Computed values

Compound; Space group; Case; expt.; Theory; Remark; Result
monoclinic SrPb5Si2Cl4; C2/m; -; -; PET-MAD-S 1.6 (machine-learned potential); -; volume 31 Å³ per atom
tetragonal NaAlSe2; I-42d; -; -; GGA-PBEsol; -; static permittivity 8
hexagonal BaAuCu; P-6m2; -; -; r²SCAN; -; "resistivity from phonons at 300 K (in the basal plane) 12.70 μΩ cm; resistivity from phonons at 300 K (along c) 24.64 μΩ cm; electron-phonon coupling constant λ 0.209; electrons' mean free path at 300 K 15.55 nm"
orthorhombic LaZnAl; Imm2; -2% (001) biaxial strain; -; SevenNet-0 (machine-learned potential); -; lowest optical phonon at the zone centre (negative if imaginary) 37.03 cm⁻¹
orthorhombic ordered Cd0.25Zn0.75O; Pmm2; -; -; r2SCAN+D3(BJ); -; mean electron mass 0.13 electron masses
orthorhombic Cd3MgSeTe3; Pmm2; -; -; GGA-PBEsol; doubtful; "mean electronic relative permittivity 7.710; mean lattice thermal conductivity at 300 K 3.947 W/(m K); mean lattice thermal conductivity at 300 K with a single isotope of each element 3.998 W/(m K); long-wavelength refractive index (mean over directions) 2.777"
tetragonal MgSc2Ir; P4/mmm; in the MgSc2Ni lattice; -; HSE; -; density of states within about 0.2 eV of the Fermi level 0.481 states/eV per atom
trigonal CaYCo2Ge2; P-3m1; -; -; PET-OMat-S (machine-learned potential); doubtful: it relaxed to a cell whose proportions differ from the given one's by over 8%; volume 19 Å³ per atom
rhombohedral Mg5SSeTe3; R3m; -0.8% [0001] uniaxial strain; -; evGW0@r2SCAN; -; calculated band gap 3.3 eV
monoclinic tellurium(IV) oxide; C2; -; TeO2 (P41212): volume = 14.70 Å³/atom (diffraction); r²SCAN; doubtful: it relaxed to a cell whose proportions differ from the given one's by over 8%; volume 16 Å³ per atom
orthorhombic Mg3La2Cu; Pmm2; -; -; HSE03; -; calculated band gap 0.0 eV
HgAl4As4Se; R3m; -; -; SCAN+rVV10; -; calculated smallest direct gap 1.417 eV
rhombohedral Mg2Mn5STe6; R3m; in the Mg2Zn5STe6 lattice; -; GGA-PBEsol; -; "density of states within about 0.4 eV of the Fermi level 0.500 states/eV per atom; spin polarisation near the Fermi level -59.31 %; largest spin moment on one atom 4.321 μB"
tetragonal Mg2OS; I-42d; -; -; DFT-LDA; -; energy of formation -2.2 eV per atom
trigonal Cd3Mg3Se5Te; P3m1; -; -; MACE-MPA-0 (machine-learned potential); -; volume 30 Å³ per atom
monoclinic Na2Ga2O2SSe; Pm; +2% (001) biaxial strain; -; MACE-MPA-0 (machine-learned potential); -; volume 20 Å³ per atom
hexagonal LaPtP; P-6m2; -; -; HSE; -; "density of states within about 0.2 eV of the Fermi level 0.266 states/eV per atom; mean Fermi velocity 3.711 10⁵ m/s; shear modulus (Hill average) 56.49 GPa; Young's modulus (Hill average) 147.1 GPa; elastic constant C11 232.4 GPa; elastic constant C12 118.3 GPa"
trigonal ZnGeSb; P-3m1; -; -; GGA-PBEsol; without LO-TO splitting; top optical phonon 228 cm⁻¹
rhombohedral Ba2OsBiO6; R-3; 6 GPa; -; HISS; not the ground state; largest spin moment on one atom 1.743 μB
monoclinic CoPt2Ni; P2/m; +2.4% (001) biaxial strain; -; HSE12; -; calculated band gap 0.0 eV
tetragonal YInAl2N4; I-4; -; -; HSE; -; mean electron mass 0.27 electron masses
hexagonal Ca3NBi; P6_3/mmc; in the Ca3NSb lattice; -; GGA-PBEsol; -; calculated band gap 0.4 eV
cubic NbRhNi4; F-43m; -; -; PET-OMat-S (machine-learned potential); -; bulk modulus 218 GPa
monoclinic SrCuIn; C2/m; in the SrAgIn lattice; -; HISS; -; calculated band gap 0.0 eV
GaVO4; I-4; -; -; MACE-MPA-0+D3(BJ) (machine-learned potential); -; "shear modulus (Hill average) 7.53 GPa; Young's modulus (Hill average) 18.69 GPa; elastic constant C11 31.32 GPa; elastic constant C12 -9.77 GPa; elastic constant C13 9.64 GPa; elastic constant C33 38.71 GPa"
orthorhombic Au2ZnSiS4; Pmn2_1; -; -; PET-OMat-S+D3(BJ) (machine-learned potential); -; volume 20 Å³ per atom
tetragonal ordered Hf0.8Zr0.2; I4/m; in the Sc4Zr lattice; -; GGA-PBEsol; -; "density of states within about 0.2 eV of the Fermi level 1.520 states/eV per atom; Drude plasma energy (mean over directions) 4.981 eV; Drude plasma energy (in the basal plane) 5.080 eV; Drude plasma energy (along c) 4.779 eV; resistivity times mean free path, ρλ (mean over directions) 7.911 10⁻¹⁶ Ω m²; resistivity times mean free path, ρλ (in the basal plane) 7.718 10⁻¹⁶ Ω m²"
orthorhombic TaV3Nb2Ru2; Fmmm; -; -; GGA-PBEsol; -; energy of formation -0.2 eV per atom
tetragonal ordered CuGa0.5Al1.5; P-4m2; -; -; r2SCAN+rVV10; -; density of states within about 0.2 eV of the Fermi level 0.261 states/eV per atom
orthorhombic Li2PbSSe2; Cmc2_1; -; -; HLE16; -; mean electron mass 1.61 electron masses
cubic Co7Ag; Fm-3m; -; -; r2SCAN+rVV10; -; "density of states within about 0.2 eV of the Fermi level 0.932 states/eV per atom; spin polarisation near the Fermi level -68.65 %; largest spin moment on one atom 1.956 μB"
tetragonal B2NP; P-4m2; -; -; PET-OMat-S (machine-learned potential); -; "lowest optical phonon at the zone centre (negative if imaginary) 254.3 cm⁻¹; mean lattice thermal conductivity at 300 K 77.00 W/(m K); lattice thermal conductivity across the c axis at 300 K 83.45 W/(m K); lattice thermal conductivity along the c axis at 300 K 64.09 W/(m K); mean lattice thermal conductivity at 300 K with a single isotope of each element 81.25 W/(m K)"